DFT results

Formula	Symmetry	Case	Theory	Remark	Result	experiment
CdIn4Sb4S	R3m	-	DFT-PBEsol	-	Hill shear modulus 19.55 GPa; Young's modulus (Voigt–Reuss–Hill average) 51.06 GPa; C11 74.28 GPa; C12 31.02 GPa; C13 26.13 GPa; C33 79.23 GPa	-
AuNi2In	I-4m2	-	DFT-PBEsol	-	bulk resistivity × MFP, directional mean 9.975 10⁻¹⁶ Ω m²; bulk resistivity × MFP, basal plane 12.85 10⁻¹⁶ Ω m²; c-axis resistivity–mean free path product 6.894 10⁻¹⁶ Ω m²; Hill-averaged Poisson ratio 0.386	-
stannite CuZn2InS4	I-42m	uniaxially strained by +2.4% along [110]	hybrid DFT (HSE06)	-	computed Eg^dir 2.010 eV; energy difference ΔE with respect to the unstrained lattice 3.017 meV/atom; uniaxial stress σ (positive in tension) 1.936 GPa	-
AgCuSc2S4	I-42m	-	HISS	-	electron effective mass 1.16 m₀	-
RuCu3	Pm-3m	-	DFT (LDA)	-	volume 11.6 Å³ per atom	-
rock-salt CaO	Fm-3m	-	MS1	-	volume 14.2 Å³ per atom	volume = 13.92 Å³/atom (298 K, diffraction)
Nb3Pd2	I4/mmm	-1.5% (001) biaxial strain	DFT (r2SCAN)	-	lattice constant a 2.753 Å; c lattice constant 21.39 Å; density ρ 10.07 g/cm^3; mean NN distance 2.753 Å; d_min(Pd–first shell) 2.753 Å; longest Pd–X distance (X = first-shell neighbor) 2.877 Å	unstrained Nb0.6Pd0.4 (alloy, α-Mn type, I-43m): density = 10.2 g/cm³
Ba2HfO4	Pbam	-	hybrid DFT (HSE06)	-	formation energy per atom -3.09 eV atom⁻¹	-
Ga5P4As	R3m	-	DFT (r2SCAN)	-	lattice constant a 3.885 Å; c lattice constant 47.58 Å; density ρ 4.385 g/cm^3; mean NN distance 2.367 Å	-
BaCuAgSnS3Se	P1	-	hybrid DFT (HSE06)	-	formation energy per atom -0.90 eV atom⁻¹	-
In5PAs2Sb2	C2/m	-	DFT-PBEsol	-	elastic Debye temperature θD 197.4 K	-
Mo2W2Se3S5	Cm	-	optB88-vdW	doubtful: it includes the strain energy of another functional's geometry	MoWSe4–MoWS4 mixing energy (P-6m2 endmembers as reference) -1.611 meV/atom	-
CaMn2P2	P-3m1	uniaxially strained by +0.75% along [0001]	HISS	-	maximum local spin moment 4.572 μ_B	unstrained CaMn2P2 (P-3m1): ordered moment = 4.2 μB (single crystal, for Mn, 6 K, single-crystal neutron diffraction)
Ba2MgCdZn2Se6	C2/m	+1.6% biaxial strain in the (010) plane, other dimensions held	DFT (r2SCAN)	-	lowest ω_opt(Γ) (< 0 if imaginary) 37.74 cm⁻¹; average high-frequency dielectric constant 5.904; isotropically averaged refractive index n(λ → ∞) 2.430	-
ScIrZn2	I4/mmm	-	PET-OMAD-S (machine-learned potential)	-	lowest ω_opt(Γ) (< 0 if imaginary) 136.7 cm⁻¹	-
CaCu2O4	I4_1/a	-	DFT (r2SCAN)	-	formation energy per atom -1.50 eV atom⁻¹	-
ScRh2CuB	P4/mmm	-	PET-MAD-S 1.6 (machine-learned potential)	-	volume 13.4 Å³ per atom	-
Mg2AgZnHg2	C2/m	-	DFT (r2SCAN)	-	mean density of states in a window of roughly ±0.4 eV centred on EF 0.267 states/eV per atom; highest Gamma-point phonon wavenumber of the calculated cell 228.8 cm⁻¹	-
Hf3TiCN3	Amm2	-	r2SCAN+D3(BJ)-ATM	-	mean density of states in a window of roughly ±0.2 eV centred on EF 0.295 states/eV per atom	-
ScAlO3	R3c	-	DFT (r2SCAN)	-	density ρ 4.076 g/cm^3; mean NN distance 1.912 Å; lattice constant a 5.076 Å; c lattice constant 13.14 Å; average distance from the Sc site to its 6 nearest neighbors 2.135 Å	ScAlO3 (perovskite, Pnma): density = 4.28 g/cm³
Zn6PbS6Se	R3m	on the lattice of Zn6HgS6Se	hybrid DFT (HSE06)	-	computed band gap 1.31 eV	-
Ba2GeTe5	Cm	-	DFT-PBEsol	-	mean density of states in a window of roughly ±0.4 eV centred on EF 0.165 states/eV per atom	-
TiSn3S6Te2	P3m1	uniaxially strained by -4.5% along [11-20]	optB88-vdW	-	mean density of states in a window of roughly ±0.4 eV centred on EF 0.331 states/eV per atom; energy difference ΔE with respect to the unstrained lattice 10.79 meV/atom; uniaxial stress σ (positive in tension) -3.086 GPa	-
L21 Ni2MgSb	-	-	DFT (LDA)	-	volume 13.8 Å³ per atom	volume = 13.84 Å³/atom (diffraction)